DFT results

Task: estimate the r2SCAN result for tetragonal TaNi$_2$Al$_3$ (P4/mmm, #123).
Answer: density of states within about 0.4 eV of the Fermi energy 0.395 states/eV per atom

Q: What does PBEsol give for trigonal Ti$_3$MoAl$_2$ (P$\bar{3}$m1, #164)?
A: The V/N is 15.6 Å^3/atom.

Q: What does HSE06 give for tetragonal SrRhGeSi$_2$ (I4mm, #107)?
A: The density of states within about 0.2 eV of the Fermi energy is 0.302 states/eV per atom.

Task: estimate the HSE06 result for orthorhombic Lu$_2$NiZn (Amm2, #38) (remark: without LO-TO splitting).
Answer: top zone-centre optical mode 179 1/cm

Q: What does LDA give for Al2Se2S (Cm) (remark: doubtful)?
A: The effective mass of electrons is 0.37 m0.

Task: estimate the PET-OMAD-S+D3(BJ) (machine-learned potential) result for Cu2GaBS4 (I-4).
Answer: modulus of rigidity (Hill average) 45.92 GPa, VRH-averaged elastic modulus E 120.7 GPa, stiffness matrix element C11 146.4 GPa, stiffness matrix element C12 89.55 GPa, stiffness matrix element C13 88.09 GPa and stiffness matrix element C33 147.5 GPa

Task: estimate the r2SCAN result for Li2InGaSe4 (I-4) (at 1.5 GPa).
Answer: lowest optical phonon frequency at Γ (imaginary shown as negative) 67.19 1/cm, average ε$_∞$ 5.394, orientationally averaged refractive index in the long-wavelength limit 2.322 and birefringence Δn (n$_e$ − n$_o$) 0.073

Q: What does SevenNet-0 (machine-learned potential) give for trigonal PtCuAl (P$\bar{3}$m1, #164)?
A: The V/N is 13.9 Å^3/atom.

Experiment gives Mo3Ge (Pm-3n) a formation enthalpy of -21 kJ/mol.
Task: estimate the MS1 result for A15 Mo$_3$Ge (Pm$\bar{3}$n, #223).
Answer: heat of formation -0.18 eV/atom

Task: estimate the MACE-MPA-0 (machine-learned potential) result for tetragonal Nb$_3$Mo$_4$Cu (I4/mmm, #139).
Answer: heat of formation 0.11 eV/atom

Q: What does PBEsol give for hexagonal PdNi$_5$ (P$\bar{6}$m2, #187)?
A: The density of states within about 0.2 eV of the Fermi energy is 2.001 states/eV per atom, the spin polarisation near the Fermi level is -81.79 %, the modulus of rigidity (Hill average) is 76.53 GPa, the VRH-averaged elastic modulus E is 205.6 GPa, the stiffness matrix element C11 is 341.6 GPa and the stiffness matrix element C12 is 165.8 GPa.

When YInO3 (P63cm) is measured, the static permittivity is 10 (295 K, impedance spectroscopy).
Task: estimate the r2SCAN result for orthorhombic YInO$_3$ (Pna2$_1$, #33).
Answer: static ε$_r$ 24.0